DFT results

Ga6 N1 P5 in P3m1, neutral P-site vacancy (site 5 of 5), 48-atom cell, μi = μi(pure element) | HSE06 hybrid DFT (remark: doubtful: it includes the strain energy of another functional's geometry) | formation energy 3.36 eV
Ba9 Ga4 (110) surface in I4/m, 9.4 Å thick | DFT (PBEsol) | work function Φ 2.29 eV
Al3 As1 Sb2 in I-4m2, substitutional Ge impurity at the As site, substituted fraction x = 1/9 | r2SCAN meta-GGA (remark: doubtful) | M_tot per cell 0.250 Bohr magnetons | largest local magnetic moment (spin contribution) 0.040 Bohr magnetons
CaRhSi in P4/nmm, (100) surface, 6.1 Å film | DFT (PBEsol) (remark: doubtful) | D(E) averaged from about 0.2 eV below to about 0.2 eV above EF 0.680 states/eV per atom
F1 K1 in P6₃/mmc | r2SCAN meta-GGA | lattice parameter along the a axis 3.657 angstrom | c-axis lattice parameter 6.446 angstrom | density 2.585 g/cc | mean nearest-neighbour distance 2.656 angstrom | average bond length from K to its 6 closest atoms 2.656 angstrom [expt.: F1 K1 (cubic, Fm-3m): density 2.48 g/cm³ (298 K)]
As4 Ca1 Co4 La1 in P4/mmm | r2SCAN meta-GGA (remark: doubtful) | volume per atom 16.8 Å3/atom
Cu2 Mn1 O6 Te1 in R3, neutral Cu-site vacancy (3-fold site), 40-atom cell, μi = μi(pure element) | DFT (PBEsol) (remark: doubtful: the cells may differ in a second way, such as a distortion that only some of them made, so their differences needn't come from the stated change) | formation energy 0.07 eV
Ga1 In3 P4 in R3m | GW (G0W0 from r²SCAN) | theoretical maximum gap around the Fermi energy 1.349 eV | theoretical HOMO-LUMO gap 1.349 eV [expt.: In0.75Ga0.25P (P63mc): band gap 1.6 eV (nanostructure, 10 K, photoluminescence assigned to band-to-band emission)]
Ba2 P1 Pd6 Sn1 in R-3m, neutral Ba-site vacancy, 30-atom host supercell | HSE06 hybrid DFT (remark: doubtful: the average over energy may be far from the value at the Fermi level itself, and can even change the other way) | D(E) averaged from about 0.4 eV below to about 0.4 eV above EF 0.255 states/eV per atom
Hf1 Ta5 W6 (001) surface in Immm, 6.8 Å thick | DFT (PBEsol) | work function Φ 4.90 eV
Ag2 S6 Sb1 V3 in P-62m, neutral Sb antisite on the Ag site, 36-atom cell, μi = μi(pure element) | DFT (PBEsol) | formation energy -0.39 eV
BaZnCl4 in Pbcn | r2SCAN meta-GGA | volume per atom 28.7 Å3/atom [expt.: volume 28.37 Å³/atom (diffraction)]
antiferrodistortive SrTiO₃ | r2SCAN meta-GGA | lattice parameter along the a axis 5.528 angstrom | c-axis lattice parameter 7.838 angstrom | density 5.088 g/cc | mean nearest-neighbour distance 2.104 angstrom | average bond length from Ti to its 6 closest atoms 1.959 angstrom [expt.: a = 5.51, c = 7.798 Å (tetragonal, below 105 K); SrTiO3 (perovskite, Pm-3m): density 5.12 g/cm³ (from unit-cell volume)]
FrZnAs in P63/mmc, neutral As-on-Zn antisite, 24-atom cell | r²SCAN+D3(BJ)-ATM (remark: doubtful: the moment doesn't fit the electron count, so bands are partly filled on this k-mesh) | M_tot per cell 0.556 Bohr magnetons | largest local magnetic moment (spin contribution) 0.079 Bohr magnetons
Sc2PtSn in P21/m, (010) surface, 4.4 Å film | r²SCAN+SOC (remark: doubtful: the gap is so narrow that the bands may be crossed or inverted) | theoretical band gap Eg 0.10 eV
Co2 Ga1 Zn2 (100) surface in P4/mbm, 8.8 Å thick | HISS | D(E) averaged from about 0.2 eV below to about 0.2 eV above EF 0.255 states/eV per atom | spin polarisation of the electronic states near the Fermi level 15.43 % | largest local magnetic moment (spin contribution) 1.885 Bohr magnetons
In2 S1 Se1 in P-6m2 | DFT-LDA (remark: doubtful: it includes the strain energy of another functional's geometry) | E_form -0.51 eV/atom
Al2 As1 In2 Sb3 in Cm, substitutional Ge impurity at the As site (next to 3 Al and 1 In), substituted fraction x = 1/6 | r2SCAN meta-GGA | lattice parameter along the a axis 7.613 angstrom | unit cell dimension b 4.396 angstrom | c-axis lattice parameter 29.22 angstrom | average distance from the dopant site to its 4 nearest neighbors 2.580 angstrom | change in average atomic volume -0.286 %
Hf2ZrNi2Si3 in C2/m | TM | D(E) averaged from about 0.4 eV below to about 0.4 eV above EF 0.527 states/eV per atom
Ca1 O4 Sc2 in Cmcm | HSE06 hybrid DFT | theoretical maximum gap around the Fermi energy 4.484 eV | theoretical HOMO-LUMO gap 4.484 eV
Au4 Ca3 Y1 in Im-3m, neutral Au antisite on the Ca site, 32-atom cell, μi = μi(pure element) | HSE06 hybrid DFT (remark: doubtful: it includes the strain energy of another functional's geometry) | formation energy 1.03 eV
Cd1 Pb1 S4 Sn2 in Pm, two-dimensional crystal, 1L nanosheet | r²SCAN+rVV10 | theoretical band gap Eg 0.65 eV
Bi1 In1 Sb2 Te6, two-dimensional crystal | MS2 | theoretical maximum gap around the Fermi energy 0.324 eV | theoretical HOMO-LUMO gap 0.324 eV
V3Co2Ga2 in R-3m, Ta substituting for V (next to 4 Co, 6 Ga and 4 V), 1 in 12 | DFT (PBEsol) | D(E) averaged from about 0.4 eV below to about 0.4 eV above EF 1.010 states/eV per atom | spin polarisation of the electronic states near the Fermi level 13.04 % | M_tot per cell 7.882 Bohr magnetons | largest local magnetic moment (spin contribution) 0.671 Bohr magnetons
Cd6 S5 Se1 in P2/m, substitutional P impurity at the Se site, substituted fraction x = 1/4 | r2SCAN meta-GGA | theoretical HOMO-LUMO gap 0.000 eV
Ca1 Cd1 O7 V2 in C2 | HSE06 hybrid DFT | bulk modulus B0 85 GPa
Bi1 Cl6 Cu1 Tl1 (100) surface in C2, 13.8 Å thick | r²SCAN+rVV10 | ionization potential 7.02 eV
Br5 Fr2 Na3 (010) surface in C2/m, 7.0 Å thick | HSE12 | theoretical band gap Eg 4.87 eV
Ni1 O6 Ta2 in P4₂/mnm, substitutional Pb impurity at the Ni site, substituted fraction x = 1/4 | r²SCAN+rVV10 | M_tot per cell 6 Bohr magnetons | largest local magnetic moment (spin contribution) 1.698 Bohr magnetons
Nb1 W4 (110) surface in C2/m, 12.7 Å thick | HSE06 hybrid DFT | work function Φ 4.45 eV
Au3 In2 Pd1 in C2/m | PET-OMat-S (machine-learned potential) | E_form -0.21 eV/atom
Ni5 S8 in C2/m | DFT (PBEsol) | volume per atom 14.3 Å3/atom